DFT results

formula; symmetry; system; theory; remark; result; measured
Na2YBiTe3Se; Pm; -1% biaxial strain in the (010) plane; HISS; -; theoretical lowest direct bandgap 2.462 eV; -
WOF3; Cmcm; +1.6% biaxial strain in the (100) plane; r2SCAN+rVV10; -; V/N 12.7 Å3/atom; -
In5GaAs3PSb2; P1; -1.2% biaxial strain in the (010) plane; HSE06; -; theoretical band-gap energy 0.36 eV; -
LuGa4AlP6; P3m1; -; PBEsol; -; ΔH_f -0.48 eV per atom; -
MgCdZn3S5; R3m; -2% uniaxial strain along [1-100]; r²SCAN; -; theoretical band-gap energy 2.14 eV; -
AgCd2GaSe4; I-42m; -; vdW-DF3-opt2; -; ΔH_f -0.51 eV per atom; -
pyrophyllite dehydroxylate (Al2Si4O11); -; +0.75% uniaxial strain along [010]; DD-r2SCANH; -; theoretical lowest direct bandgap 8.802 eV; -
ordered LaTe0.5S0.5; R3m; on the lattice of Y2TeS; r²SCAN; -; "density of states within about 0.2 eV of the Fermi energy 0.164 states/eV per atom; Fermi-surface average of v_F 3.618 10⁵ m/s"; -
Si2C; I-4m2; -; r²SCAN; -; "cell length a 3.302 angstrom; length of lattice vector c 14.36 angstrom; mass density 2.893 g/cm^3; mean nearest-neighbour distance 1.996 angstrom"; -
TiWP; Pmmn; -; r²SCAN; -; theoretical band-gap energy 0.00 eV; -
In3BP4; R3m; -; HSE06; -; V/N 22.2 Å3/atom; -
ScPO4; P21/c; -; DSH; -; theoretical band-gap energy 6.32 eV; ScPO4 (I41/amd): optical gap 7.5 eV (powder, exciton peak in VUV luminescence excitation spectrum)
Cd3Sn2Te5; C2/m; -; PBEsol; -; minimum optical phonon frequency ω_min at the Γ point (imaginary modes negative) 35.61 1/cm; -
Mo2Cu3Ag3; Amm2; -; PBEsol; -; minimum optical phonon frequency ω_min at the Γ point (imaginary modes negative) 33.25 1/cm; -
SrZnNBr; R-3m; -; r2SCAN+D3(BJ); doubtful: it includes the strain energy of another functional's geometry; ΔH_f -0.91 eV per atom; -
B3P2Sb; P3m1; +0.5% biaxial strain in the (0001) plane; PET-OMat-S (machine-learned potential); -; "E(ε) − E(0) 0.687 meV/atom; mean in-plane stress (negative in compression) 1.571 GPa"; -